Compound	Space group	System	Method	Remark	Calculated band gap [eV]	expt.
HgO$_2$Sr	R-3m, #166	(0001) biaxial strain, ε = -1.5%	DFT (PBEsol)	-	2.45	-
ruthenium aluminide (RuAl)	P3m1, #156	-	PW91	-	0.00	RuAl (Pm-3m): band gap 0 eV (metallic, no gap)
ordered Sc$_{0.5}$Ga$_{0.5}$N	R-3m, #166	(0001) biaxial strain, ε = +0.5%	DFT (PBEsol)	-	1.40	-
fluorite-type lead(II) fluoride	-	-	GLLB-SC	-	7.24	band gap 5.84 eV (298 K, reflectance)
chalcopyrite copper gallium telluride	-	-	PBE0	-	1.74	band gap 1.23 eV (chalcopyrite)
AlNZr$_2$	P6$_3$/mmc, #194	-	PW91	-	0.00	-
BCaNNi	P4/nmm, #129	-	DFT (PBEsol)	-	0.00	-
NiRuSi$_2$Ti	I-4m2, #119	-	LAK	-	0.00	-
As$_2$B$_3$Bi	P3m1, #156	-	GW (G0W0@PBE)	-	0.73	-
CdF$_6$Sn	R-3, #148	-	PBE0@PBE	-	6.88	-
BGaP$_2$	P3m1, #156	-	r2SCAN meta-GGA	-	0.58	-
zinc-blende aluminum antimonide	-	pressurized to 2 GPa	HSEsol	-	1.71	AlSb (sphalerite, F-43m) at ambient pressure: band gap 1.6 eV (298 K)
zinc-blende ZnS	F-43m, #216	+3% [001] uniaxial strain	HSE06@PBE	-	3.30	unstrained ZnS (F-43m): band gap 3.7 eV (295 K, optical transmission)
NaCl-type sodium bromide	-	(110) biaxial strain, ε = -1%	r2SCAN meta-GGA	-	5.04	unstrained NaBr (rock-salt, Fm-3m): band gap 7.5 eV (approximate)
TaV$_2$ Laves phase	Fd-3m, #227	(001) biaxial strain, ε = +2%	DFT (PBEsol)	-	0.00	unstrained TaV2 (C-15, Fd-3m): band gap 0 eV (a metal, no gap)
zinc(II) oxide (ZnO)	F-43m, #216	+1.5% biaxial strain parallel to (001), zero out-of-plane strain	DFT (PBE)	-	0.78	unstrained ZnO (zinc blende, F-43m): band gap 3.27 eV
Al$_2$As$_3$B	P3m1, #156	applied [1-100]–[0001] shear of +2.4%	HSE06@PBE	-	1.13	-
Ta$_3$W	P4/mmm, #123	-	DFT (PBE)	-	0.00	-
scheelite-type PWO	I4$_1$/a, #88	-	vdW-DF2	-	3.32	optical gap 4.3 eV (exciton peak from polarized reflectivity)
zinc-blende boron phosphide	-	(001) biaxial strain, ε = -1.2%	r2SCAN meta-GGA	-	1.23	unstrained BP (F-43m): band gap 2.1 eV
AlBaGeH	P3m1, #156	-0.8% [0001] uniaxial strain	PBE0@PBE	doubtful: the step to a band edge, which was taken from another method's bands, may not hold here	1.63	-
TiSiO4	I-4m2	-	HSE06 hybrid DFT	-	3.62	-
kotulskite (palladium monotelluride)	P6$_3$/mmc, #194	-	PBEsol+SOC	-	0.00	band gap 0 eV (NiAs type, a metal, no gap)
PdBe	Pm-3m	on the lattice of PdCu	SCAN	-	0.00	-